Calculated properties

Task: estimate the optPBE-vdW result for TaNb₂Os₃Rh₆ (C2/m).
Answer: N(E) within ~0.4 eV of EF 0.749 states/eV per atom and mixing enthalpy with respect to P4/mmm TaOsRh₂ and P4/mmm NbOsRh₂ -0.043 meV/atom

Task: estimate the PET-OMat-S (machine-learned potential) result for ordered Ga₀.₂₅Al₀.₇₅P₀.₂₅As₀.₇₅ (Cm) (remark: without LO-TO splitting).
Answer: top zone-centre optical mode 404 cm-1

Task: estimate the DD-r2SCANH result for ScAgSeTe (R3̄m) (P = 1 GPa).
Answer: theoretical smallest direct gap 1.987 eV

Task: estimate the HSE06+D3(BJ) result for WNbS₂Se₂ (P3m1).
Answer: mean atomic volume 18.5 Å^3/atom

Q: What does DFT (PBEsol) give for Sr2LuAsO6 (Fm-3m)?
A: The low-frequency dielectric constant is 28.2.

Task: estimate the HISS result for Ti₂V₃C₄ (C2/m).
Answer: N(E) within ~0.2 eV of EF 0.284 states/eV per atom

Q: What does HSE06+BSE give for BeCN2 (I-42d)?
A: The lowest direct exciton binding energy is 0.917 eV, the excitation energy of the lowest-lying bright excitonic state is 5.235 eV and the refractive index n at 589 nm with electron-hole interaction is 2.012.

When unstrained HfCuSn (P63mc) is measured, a = 4.437, c = 6.387 Å (polycrystal, powder X-ray diffraction).
Task: estimate the DFT (r2SCAN) result for HfCuSn (P63mc) (-2% uniaxial strain along [1-100]).
Answer: length of lattice vector a 4.387 Å, lattice constant c 6.473 Å, crystal density 10.96 g/cm^3, ⟨dNN⟩ 2.640 Å, min. Sn–1NN distance 2.573 Å and longest Sn bond length in the first coordination shell 3.057 Å

Task: estimate the DFT (PBEsol) result for Hf₃TaC₄ (I4/mmm).
Answer: lowest zone-center optical phonon frequency (negative if imaginary) 154.9 cm-1, phonon-limited in-plane resistivity ρab at room temperature 14.51 μΩ cm, phonon-induced electrical resistivity in the c direction at room temperature 12.88 μΩ cm, electron-phonon interaction constant lambda 0.371 and electron mean free path (EMFP) at room temperature 10.49 nm

Task: estimate the WC result for MgHgSe2 (P-4m2) (+1.2% biaxial strain in the (001) plane) (remark: without LO-TO splitting).
Answer: top zone-centre optical mode 277 cm-1

Task: estimate the AM05 result for ordered Al₀.₅Ga₀.₅N (P3m1) (2/2 superlattice).
Answer: mean atomic volume 10.9 Å^3/atom

Task: estimate the vdW-DF-cx result for ordered WS₁.₅Te₀.₂₅Se₀.₂₅ (Cm) (remark: doubtful: it includes the strain energy of another functional's geometry).
Answer: heat of formation -0.79 eV/atom

Q: What does CAM-B3LYP give for RbLiZnTe₂ (P3m1)?
A: The theoretical electronic band gap is 4.07 eV.

Q: What does r2SCAN+SOC give for InGa4P5 (I-4m2)?
A: The hole effective mass mh* harmonically averaged over directions is 0.264 mₑ.

Q: What does DFT (PBEsol) give for ZrAl₂Ge (I4/mmm)?
A: The direction-averaged ρλ is 13.79 10⁻¹⁶ Ω m², the ab-plane ρ × λ is 15.47 10⁻¹⁶ Ω m², the ρλ along the c-axis is 11.34 10⁻¹⁶ Ω m², the VRH Poisson's ratio is 0.232, the isotropic aggregate VP is 6.311 km/s and the transverse elastic wave velocity in the polycrystal is 3.728 km/s.

Task: estimate the DFT (PBEsol) result for HfCu₂ (P6/mmm) (biaxially strained by +2.25% in the (0001) plane, cell otherwise fixed).
Answer: N(E) within ~0.2 eV of EF 0.529 states/eV per atom, average Fermi velocity 4.350 10⁵ m/s and mean biaxial stress (tension positive) 7.364 GPa

Q: What does SevenNet-l3i5 (machine-learned potential) give for InNiVBr6 (P312) (remark: not the ground state; doubtful: it relaxed to a cell whose proportions differ from the given one's by over 8%)?
A: The mean atomic volume is 29.2 Å^3/atom.

Task: estimate the DFT (r2SCAN) result for Zr₂N₂Te (P6₃/mmc) (P = 5 GPa).
Answer: volumetric strain -3.240 %

Task: estimate the DFT (r2SCAN) result for FePt₂Zn (P4/mmm).
Answer: N(E) within ~0.2 eV of EF 0.398 states/eV per atom, average Fermi velocity 6.573 10⁵ m/s, spin polarization near the Fermi level -42.37 % and maximum site-projected spin moment 3.361 μ_B

Q: What does hybrid DFT (HSE06) give for Ti₂W (I4/mmm) (+3% biaxial strain parallel to (001)) (remark: without LO-TO splitting)?
A: The top zone-centre optical mode is 302 cm-1.

Task: estimate the r2SCAN+D3(BJ) result for hexagonal gallium(II) telluride (P6₃/mmc) (+3.6% [112̄0]/[11̄00] shear strain).
Answer: strain energy per atom 3.728 meV/atom and σ_shear 1.090 GPa

Task: estimate the DFT (PBEsol) result for SnPbGe₃Si₃ (Pm).
Answer: bulk modulus K 62 GPa

Measurements on unstrained CuGaSe2 (chalcopyrite, I-42d) find a band gap of 1.68 eV (300 K).
Q: What does DFT (r2SCAN) give for chalcopyrite copper gallium selenide (ε = +1.6% along [100], all other strain components zero)?
A: The theoretical electronic band gap is 0.49 eV.

Q: What does SevenNet-0 (machine-learned potential) give for LaZrPd₂Ge₂ (P3̄m1)?
A: The mean atomic volume is 20.5 Å^3/atom.